Calculated properties

Formula  Symmetry  System  measured  Theory  Remark  Result
InGaSe₂  -  two-dimensional structure, uniaxial strain of +2% parallel to the shortest primitive vector, no Poisson relaxation  -  PBEsol  doubtful  ionization potential (IP) 6.0 eV
K2TaNbO6  P4/mmm  +1% biaxial strain in the (110) plane  -  PBE  -  lowest optical phonon frequency at Γ (imaginary shown as negative) -221.3 cm⁻¹
A-La₂O₃  -  -2% strain applied along the [0001] axis  unstrained La2O3 (hexagonal, P-3m1): a = 3.937, c = 6.13 Å, density = 6.48 g/cm³ (X-ray cell dimensions)  PBE  -  a 3.958 Å; c 6.059 Å; volumetric mass density 6.583 g cm⁻³; average nearest-neighbor distance ⟨dNN⟩ 2.445 Å; shortest bond length from O to its first coordination sphere 2.375 Å; maximum first-shell O–neighbour separation r_max 2.728 Å
tetragonal PbTiO₃  -  +1.2% strain applied along the [100] axis  -  PBEsol  -  energy relative to the unstrained structure 0.717 meV/atom; tension-positive uniaxial stress 1.583 GPa
L12 TaIr₃  Pm3̄m  -  -  r2SCAN+SOC  -  K0 348 GPa
rhombohedral Li₂MgSi₂O₆  R3̄  at 9 GPa  -  HSE06@PBE  -  computed energy gap 8.4 eV
orthorhombic NbWMo₃  Fmm2  biaxially strained by -1% in the (001) plane  -  PBEsol  -  maximum first-shell Mo–neighbour separation r_max 3.201 Å; ε⊥ (normal to the (001) plane) 0.923 %
trigonal Zr₂S₃Te  P3m1  biaxially strained by -3% in the (0001) plane  -  PBE+D3(BJ)  -  mean density of states in a window of roughly ±0.2 eV centred on EF 0.563 states/eV per atom; energy relative to the unstrained structure 17.66 meV/atom; avg. in-plane stress (+ = tension) -4.149 GPa
monoclinic CoNiGeSi  P2₁  -  -  LDA  -  mean density of states in a window of roughly ±0.2 eV centred on EF 0.474 states/eV per atom
monoclinic InGaAl₂Se₆  Cm  (001) biaxial strain, ε∥ = +2.4%, ε⊥ = 0  -  LDA  -  electron band mass 0.20 m₀
cubic In  Fm3̄m  -  -  LDA+SOC  -  mean density of states in a window of roughly ±0.2 eV centred on EF 0.462 states/eV per atom
monoclinic AgAl  Pm  (001) biaxial strain, ε∥ = +3%, ε⊥ = 0  -  r2SCAN  -  average nearest-neighbor distance ⟨dNN⟩ 2.815 Å; shortest bond length from Ag to its first coordination sphere 2.751 Å; maximum first-shell Ag–neighbour separation r_max 3.023 Å
trigonal Ga₂AlSbAs₂  P3m1  -  -  PET-OMat-S (machine-learned potential)  without LO-TO splitting  ω_max(Γ) 320 cm⁻¹
orthorhombic SnGePb  Imm2  -  -  PET-OMat-S (machine-learned potential)  -  K0 36 GPa
trigonal Ag₂AuCl₃  P3̄m1  -  -  PBE+D3  -  average volume per atom 21 A^3/atom
In2PSb  R3m  -  -  PET-MAD-S 1.6+D3(BJ) (machine-learned potential)  -  G_VRH 23.74 GPa; E_VRH 62.09 GPa; second-order elastic constant C11 88.60 GPa; second-order elastic constant C12 36.80 GPa; second-order elastic constant C13 32.92 GPa; second-order elastic constant C33 102.2 GPa
trigonal NbReS₂Se₂  P3m1  -  -  PBE+D3(BJ)  -  formation energy from the elements -0.6 eV per atom
alpha-GeTe  R3m  biaxially strained by -1.5% in the (112̄0) plane  unstrained GeTe (Fm-3m): volume = 26.81 Å³/atom (diffraction)  SevenNet-0 (machine-learned potential)  -  average volume per atom 28 A^3/atom
LiBiZr2O6  P4/mmm  -  -  PBE  -  average volume per atom 14 A^3/atom
monoclinic Ir₄SiGe₃  Pm  at the lattice parameters of Ni₄SiGe₃  -  r2SCAN  -  average nearest-neighbor distance ⟨dNN⟩ 2.359 Å; mean bond length between the Ir site and its 10 nearest neighbours 2.546 Å
monoclinic LiSbS₂  C2/c  -  -  PBEsol  -  energy relative to the P3m1 phase -131.2 meV/atom
hexagonal ReSSe  P6₃mc  -  -  TPSS  -  mean density of states in a window of roughly ±0.2 eV centred on EF 0.710 states/eV per atom
rhombohedral MgCdW₂O₆  R3  -  -  PBE  -  mean density of states in a window of roughly ±0.2 eV centred on EF 0.557 states/eV per atom
orthorhombic YIn₃N₄  Cmmm  -  -  PBEsol  -  average volume per atom 13 A^3/atom
VAg3  Pm-3m  +1% uniaxial strain along [111]  -  LAK  -  mean density of states in a window of roughly ±0.2 eV centred on EF 0.374 states/eV per atom; average Fermi velocity 4.387 10⁵ m/s; near-EF spin polarization 2.78 %; highest spin moment of any atom 2.807 μB
trigonal Al₂NP  P3m1  biaxially strained by +1% in the (0001) plane  -  PET-OMat-S (machine-learned potential)  without LO-TO splitting  ω_max(Γ) 626 cm⁻¹
tetragonal Ga₇AlP₈  P4̄m2  biaxially strained by -2.4% in the (001) plane  -  GFN1-xTB (tight binding)  -  average volume per atom 22 A^3/atom
In3GaAs4  Amm2  at 8 GPa  In3GaAs4 (alloy, F-43m) at ambient pressure: band gap = 0.57 eV (13 K, photoluminescence)  PBEsol0  -  computed energy gap 1.5 eV
CaCdFe5Zn5  P3m1  -  -  WC  -  mean density of states in a window of roughly ±0.4 eV centred on EF 0.719 states/eV per atom; near-EF spin polarization -38.82 %; highest spin moment of any atom 2.386 μB
w-BN  -  -  BN (hexagonal, P63/mmc): band gap = 5.9 eV  GW (G0W0 from LDA)  -  computed energy gap 7.0 eV
trigonal Ga₄Se₃S  P3m1  -  -  PET-OMat-S+D3(BJ) (machine-learned potential)  -  formation energy from the elements -0.6 eV per atom
SeMoS6  P4/mmm  at 4 GPa  -  PBEsol  -  average volume per atom 25 A^3/atom